[r2SCAN+D3(BJ)] GaP (gallium phosphide): volume = 20.0 A^3/atom [expt.: volume = 20.24 Å³/atom (diffraction)]
[DFT-r2SCAN] ordered AlP0.5Sb0.5 [R3m], P = 8 GPa: volume = 22.5 A^3/atom
[rigid-ion Morse (force field)] SnSi2O6 [C2] (remark: doubtful: it relaxed to a cell whose proportions differ from the given one's by over 8%): volume = 14.8 A^3/atom
[MACE-MPA-0 (machine-learned potential)] Ni6NbHf [P-6m2]: volume = 12.7 A^3/atom
[rigid-ion Morse (force field)] ordered Sn0.25Si0.75O2 [Cmmm]: volume = 9.2 A^3/atom
[PET-MAD-S 1.6+D3(BJ) (machine-learned potential)] GaN (gallium nitride), -1.5% strain applied along the [0001] axis: volume = 11.2 A^3/atom [expt.: unstrained GaN (P63mc): volume = 11.52 Å³/atom (diffraction)]
[DFT-r2SCAN] LiPbSn [P63/mmc]: volume = 26.2 A^3/atom
[SevenNet-0+D3(BJ) (machine-learned potential)] VOCl (vanadium(III) oxychloride) [Pmmn], +2.25% biaxial strain parallel to (001): volume = 16.9 A^3/atom [expt.: unstrained VOCl (Pmmn): volume = 16.44 Å³/atom (diffraction)]
[DFT-PBEsol] Mg2SeSO8 [Amm2]: volume = 11.7 A^3/atom
[PBE+D3] B2NP [Cm], +1.2% strain applied along the [001] axis: volume = 9.9 A^3/atom
[DFT-PBE] InSc2N3 [P-3m1], -2.4% biaxial strain parallel to (0001): volume = 11.5 A^3/atom
[MACE-MPA-0 (machine-learned potential)] rutile SnO2 [P42/mnm]: volume = 12.5 A^3/atom [expt.: volume = 11.91 Å³/atom (diffraction)]